Simulation summary

## NaSbSSe (R3m)
PBE results
atomic volume: 24.8 Å³/atom

## monoclinic V₂CaO₆ (C2/m, monoclinic), under 1.5 GPa pressure
PET-OMat-S (machine-learned potential) results
atomic volume: 14.4 Å³/atom

## tetragonal PdSe (P4₂/m, tetragonal), -3.6% [110] uniaxial strain
CHGNet 0.3.0 (machine-learned potential) results
atomic volume: 20.5 Å³/atom
measured: unstrained PdSe (P42/mbc): volume = 19.50 Å³/atom (153 K, diffraction)

## orthorhombic Al₃As₂Sb (Imm2, orthorhombic)
PBE results
atomic volume: 25.8 Å³/atom

## YInGa2N4 (Cm)
PET-OMAD-S (machine-learned potential) results
atomic volume: 11.7 Å³/atom

## tetragonal NaK₂Cl₃ (I4/mmm, tetragonal), (001) in-plane biaxial strain of -1%
PBE+D3(BJ) results
atomic volume: 27.5 Å³/atom

## hexagonal-diamond Ge, (0001) in-plane biaxial strain of -3%
r2SCAN results
atomic volume: 21.7 Å³/atom
measured: unstrained Ge (Fd-3m): volume = 22.64 Å³/atom (298 K, diffraction)

## alpha-Ta₅Si₃ (I4/mcm, tetragonal)
PBE results
atomic volume: 16.0 Å³/atom
measured: volume = 15.76 Å³/atom (diffraction)